1. claudetite (As₂O₃), two-dimensional (2D) nanosheet, 1-layer slab: MACE-MPA-0+D3(BJ) (machine-learned potential) heat of formation -1.29 eV atom⁻¹
2. SiO₂ (#4): DFT-PBE heat of formation -2.69 eV atom⁻¹ [experiment: SiO2 (P3121): formation enthalpy -910.9 kJ/mol, or -3.147 eV/atom (298 K, Kubaschewski thermochemical tables)]
3. In₃W (#225): DFT-PBE heat of formation 0.92 eV atom⁻¹
4. Be₃La₂As₄ (#187): WC heat of formation -0.50 eV atom⁻¹
5. BaSrRh₄Ge₄ (#12): DFT-PBE (remark: doubtful: it includes the strain energy of another functional's geometry) heat of formation -0.61 eV atom⁻¹
6. WMo₂Ni₂ (#12): DFT-PBE heat of formation 0.08 eV atom⁻¹
7. Co₂NiSi₆ (#164): DFT-PBEsol heat of formation -0.55 eV atom⁻¹
8. ZrTiSi2 (P21/m): PET-OMAD-S (machine-learned potential) heat of formation -0.91 eV atom⁻¹
9. SnSSe (#8): r2SCAN+D3(BJ) heat of formation -0.50 eV atom⁻¹
10. Ca₁₂Si₃GeO₄ (#25): SevenNet-0+D3(BJ) (machine-learned potential) heat of formation -1.62 eV atom⁻¹
11. Ti₃CrMo₂N₆ (#174): DFT-PBEsol heat of formation -1.09 eV atom⁻¹
12. In₈Al₃GaP₁₂ (#1): DFT-PBEsol heat of formation -0.30 eV atom⁻¹
13. ordered In₀.₅Ga₀.₅S (#160): PET-OMat-S+D3(BJ) (machine-learned potential) heat of formation -0.63 eV atom⁻¹
14. ordered MgI₀.₇₅Br₁.₂₅ (#8): PET-OMAD-S+D3(BJ) (machine-learned potential) heat of formation -1.63 eV atom⁻¹
15. Ga₂Al₃P₂As₃ (#44): TPSS (remark: doubtful: it includes the strain energy of another functional's geometry) heat of formation -0.47 eV atom⁻¹
16. Na₂TaSbO₆ (#14): SevenNet-0 (machine-learned potential) heat of formation -2.15 eV atom⁻¹
17. HfNbN₂ (#164): PET-OMat-S (machine-learned potential) heat of formation -1.41 eV atom⁻¹
18. glaserite K₃NaS₂O₈: MACE-MPA-0 (machine-learned potential) heat of formation -2.02 eV atom⁻¹
19. Sn4SeS3 (Pm-3m): DFT-PBE heat of formation -0.40 eV atom⁻¹
20. Al₂B₂P₃N (#187): DFT (r2SCAN) (remark: doubtful: it includes the strain energy of another functional's geometry) heat of formation 0.15 eV atom⁻¹
21. TiW4 (C2/m): PW91 heat of formation -0.08 eV atom⁻¹
22. zinc-blende AlP (F-43m): DFT-PBE heat of formation -0.64 eV atom⁻¹ [experiment: formation enthalpy -166.5 kJ/mol (single crystal, 298 K)]
23. Pb₃S₂Se (#164): PET-OMat-S (machine-learned potential) heat of formation -0.55 eV atom⁻¹
24. In₃Ga₃As₄PSb (#6): DFT-PBE heat of formation -0.23 eV atom⁻¹
25. OsSnS (Pmn21): DFT-PBE (remark: doubtful: it includes the strain energy of another functional's geometry) heat of formation -0.14 eV atom⁻¹
26. WSn2 (P6222): DFT-PBE heat of formation 0.54 eV atom⁻¹
27. ordered Hf₀.₅Zr₀.₅N (#123): DFT-PBE heat of formation -1.74 eV atom⁻¹
28. MgCdZn₆O₈ (#8): DFT (r2SCAN) heat of formation -1.74 eV atom⁻¹
29. Ag₂CuNiIn₈ (#89): DFT-PBEsol heat of formation -0.05 eV atom⁻¹
30. zircon GdVO₄: DFT-PBE heat of formation -3.04 eV atom⁻¹
31. Bi₂Sb₂SeTe₅ (#8): DFT (LDA) heat of formation -0.20 eV atom⁻¹
32. TeSe₁₁ (#5): DFT (LDA) (remark: doubtful: it includes the strain energy of another functional's geometry) heat of formation 0.05 eV atom⁻¹